Simulation summary

ordered CdS0.5Se0.5 [P-4m2], +1.5% biaxial strain parallel to (110) by PBEsol → calculated VBM–CBM gap 0.56 eV
monoclinic zinc tungstate, uniaxial strain ε = -2.4% along [001] by GW (G₀W₀@HSE06) → calculated VBM–CBM gap 4.89 eV
Hf2Si6Ta [C222] by r2SCAN → calculated VBM–CBM gap 0.00 eV
SrTe2 [C2/c] by HSE06 → calculated VBM–CBM gap 0.77 eV
F3O4PSn3 [R3] by HSE06 → calculated VBM–CBM gap 4.88 eV; vs observed: optical gap = 4.31 eV (at room temperature, by diffuse reflectance, on a powder)
CuEuFS [P4/nmm] by LDA (VWN) → calculated VBM–CBM gap 0.00 eV
Li2Ta2SeS3 [P3m1], -1.5% uniaxial strain along [1-100] by HSE06 → calculated VBM–CBM gap 1.10 eV
Cd5S3Se2 [R3m] by mBEEF → calculated VBM–CBM gap 1.38 eV
rocksalt barium telluride by HSE06 → calculated VBM–CBM gap 2.31 eV
Bi2CaO6Zr [R3], under 1.5 GPa by r²SCAN0 → calculated VBM–CBM gap 5.28 eV
Heusler ScCu2In [Fm-3m] by HSE06 → calculated VBM–CBM gap 0.00 eV
AlPtRuTi [I-4m2] by HISS → calculated VBM–CBM gap 0.00 eV